Simulation summary

DFT-r2SCAN run on Ga4Re24Ta (I-43m, #217) finished: formation energy = -0.02 eV per atom
DFT-r2SCAN run on Ir3Y3Si (C2/m, #12) finished: formation energy = -0.95 eV per atom
DFT-r2SCAN run on Li2Te2O5 (P21, #4) finished: shear modulus = 27 GPa, Young's modulus = 63 GPa
DFT-r2SCAN run on Fe5Ge2B (I4/mcm, #140) (remark: the magnetic order is undecided) finished: magnetic moment = 1.39 μB per atom
DFT-r2SCAN run on (10-1) Ir4LuB4 surface (P2/c, #13) (remark: on (10−1), C next to Lu, H to Ir and Lu) finished: energy of CH4's fragments side by side in r2SCAN = 0.04 eV
r2SCAN+rVV10 run on Bi2S3 (P21/c, #14) finished: shear modulus = 14 GPa, Young's modulus = 36 GPa; vs observed: Bi2S3 (Pnma): Young's modulus 41.5 GPa
r2SCAN+rVV10 run on HgMgTe2 (R3m, #160), neutral Hg vacancy (V_Hg), Hg-rich finished: formation energy = 1.82 eV
DFT-r2SCAN run on LiBTeO5 (C2/c, #15) finished: density = 4.82 g/cm³, energy above competing phases = 4 meV/atom, cohesive energy = 4.80 eV/atom
r2SCAN+U, with HSE06's ε∞ run on NaBa8Cu3(AsO4)7(SO4) (P1) finished: highest vibration at Γ, with the longitudinal shift = 1174 cm⁻¹
DFT-r2SCAN run on CuCa2Si3 (P6/mmm, #191) finished: bulk modulus = 73 GPa
DFT-r2SCAN run on Co9Fe7 (Pm-3m, #221) finished: magnetic moment = 2.35 μB per atom
DFT-r2SCAN run on V2Ta2C3 (C2/m, #12) finished: magnetic moment = 0.00 μB per atom
the study of a defect (r2SCAN+rVV10, against HSE06's band edges) run on Sn2PbI6 (P-31m, #162), substitutional In on the Sn site (In_Sn) finished: defect's formation energy in mid-gap, under the growth that favours it = 0.27 eV
r2SCAN+U+rVV10 run on Mn2NiBi2O8 (C2/m, #12) (remark: the magnetic order is undecided) finished: largest atomic moment = 2.64 μB, magnetisation = 0.00 T, lead of parallel spins over the best other order = -9 meV per magnetic atom
DFT (LDA) run on ScPdSn (F-43m) finished: shear modulus = 34 GPa, Young's modulus = 93 GPa
DFT-HSE06 run on Rb2GeS3 (C2/m, #12) finished: computed least direct gap = 3.48 eV, computed band gap with spin-orbit coupling = 3.39 eV
DFT-r2SCAN run on Fe3Al4 (C2/m) finished: spin polarisation of the current, negative for the minority spin = 0.00 %, lowest plasma frequency of any direction = 1.09 eV, highest plasma frequency of any direction = 1.82 eV, resistivity times mean free path = 47.5 10⁻¹⁶ Ω m², resistivity times mean free path, along the best axis = 39.6 10⁻¹⁶ Ω m², resistivity times mean free path, along the worst axis = 76.4 10⁻¹⁶ Ω m²
DFT-HSE06 run on GaCdON (Pca21, #29) finished: computed least direct gap = 1.67 eV, computed band gap with spin-orbit coupling = 1.66 eV, density = 6.56 g/cm³, energy above competing phases = 114 meV/atom
DFT-r2SCAN run on W3B2C2 (P63/mmc, #194) finished: bulk modulus = 371 GPa
DFT-r2SCAN run on (210) RhZrAs surface (Pnma, #62) finished: work function = 4.08 eV
DFT-r2SCAN run on IrSnI5 (P41, #76), no spin finished: density = 4.15 g/cm³, cohesive energy = 2.70 eV/atom
DFT-r2SCAN run on Mo3Mn2Ni3N8 (Cm, #8) finished: formation energy = -0.36 eV per atom
DFT-r2SCAN run on (201) WNb2B2 surface (P4/mbm, #127) finished: surface energy = 3.23 J/m²
r2SCAN+D4 run on GeSi4H2 (P-3m1) finished: bulk modulus = 34 GPa